First-principles data

Formula & Symmetry & System & Theory & Remark & Result & measured \\
\hline
Y$_2$BC$_2$ & I4/mmm & (103) facet & PBEsol & - & work function 3.46 eV & - \\
potassium tungsten nitride K$_3$WN$_3$ & C2/m & - & r2SCAN & - & bulk modulus 39 GPa & - \\
Ho$_5$Si$_3$C & P6$_3$/mcm & - & r2SCAN & - & volume 21.6 Å³ per atom & - \\
LiBaAgSiTe4 & I-4 & - & r2SCAN & - & net moment 0.00 μB per atom & - \\
Tl2BeSiS4 & C2 & - & HSE06 & - & calculated least direct gap 3.13 eV; calculated band gap with spin-orbit coupling 2.83 eV & - \\
hafnium tantalum nitride HfTaN$_2$ & R$\bar{3}$m & - & r2SCAN & - & energy of formation -1.44 eV per atom & - \\
Nb$_4$O$_3$N & Pm$\bar{3}$m & - & r2SCAN & - & width of the clear window above the lowest plasmon 0.00 eV; width of the hyperbolic range of photon energy 0.00 eV; chroma C* 0.0; lightness L* 92; redness a* 0.00; yellowness b* 0.0 & - \\
intermetallic Li$_3$Pd$_2$Be$_{13}$ & P$\bar{6}$m2 & spin-orbit: if heavy & r2SCAN & - & phonon-limited resistivity at 300 K along the best direction in r2SCAN, with any correction for spin-orbit coupling 28.84 μΩ cm; ratio of the highest to the lowest resistivity by direction in r2SCAN, with any correction for spin-orbit coupling 2.62; phonon-limited resistivity at 77 K by Ziman's formula in r2SCAN, with any correction for spin-orbit coupling 1.89 μΩ cm; rise of the phonon-limited resistivity with temperature at 300 K 0.493 % per K; Drude lifetime of the electrons at 300 K in r2SCAN, with any correction for spin-orbit coupling 9.2 fs; plasma energy in r2SCAN, with any correction for spin-orbit coupling 3.83 eV & - \\
gold gallium telluride AuGa$_5$Te$_8$ & P$\bar{4}$2m & - & r2SCAN+rVV10 & - & volume 30.5 Å³ per atom & - \\
YAlSi2 & Cmcm & - & r2SCAN+rVV10 & - & net moment 0.00 μB per atom & - \\
Bi2Ti2O7 & Cc & - & r2SCANh & without LO-TO splitting & top optical phonon 826 cm⁻¹ & - \\
lead lanthanum indium telluride PbLaInTe$_3$ & Imm2 & temperature: 600, bands: hse06, carriers: holes, doping: 19 & r2SCAN's bands fitted to HSE06's (with spin-orbit coupling) & - & band gap of the bands used, in HSE06 with spin-orbit coupling 0.55 eV & - \\
neodymium cadmium sulfide Nd$_4$Cd$_{15}$S$_{21}$ & P31m & - & r2SCAN & - & volume 26.3 Å³ per atom & - \\
Ga$_8$Ge$_2$As$_8$H$_9$Cl$_8$F & P3m1 & - & r2SCAN+rVV10 & - & calculated band gap 1.06 eV & - \\
SnMo6S8 & R-3 & - & r2SCAN & - & volume 18.9 Å³ per atom & volume 18.43 Å³/atom (diffraction) \\
CrVO4-type InPO$_4$ & - & wavelength: 150, thickness: 2000, diameter: 80, bias: 5, gap: HSE06, bands: semilocal & a photodiode's simulation (drift-diffusion, with HSE06's gap and AMSET on r2SCAN's bands) & - & photodiode bandwidth 4.12 GHz; quantum efficiency at 150 nm 100 %; bandwidth-efficiency product 4.12 GHz; saturation current density 266.6 A/cm² & - \\